DFT (LDA) predicts that Cu₂FeSnS₄ (I-42m) (remark: not the ground state) has a volume per atom of 18.7 A^3/atom. Measurements on it find a volume of 19.91 Å³/atom (diffraction). DFT (PBEsol) predicts that TiNb₂Mo₅ (I4/mmm) has a volume per atom of 15.8 A^3/atom. DFT (PBEsol) gives Ti₄NiAl₇ (Immm) a volume per atom of 15.0 A^3/atom. EAM (force field) gives Co5Pt6Cu (Cmmm) a volume per atom of 12.9 A^3/atom. PET-OMat-S+D3(BJ) (machine-learned potential) predicts that ZnP₂ (Pna2₁) has a volume per atom of 19.4 A^3/atom. In experiments on ZnP2 (P43212), the volume is 19.82 Å³/atom (diffraction). hybrid DFT (HSE06) gives LaCo (P2₁/m) a volume per atom of 23.3 A^3/atom. DFT (r2SCAN) gives ordered HfTe₀.₅Se₀.₅ (Pc) a volume per atom of 21.4 A^3/atom. MACE-MPA-0 (machine-learned potential) gives Ti₃CrN₄ (Cmmm) a volume per atom of 9.2 A^3/atom.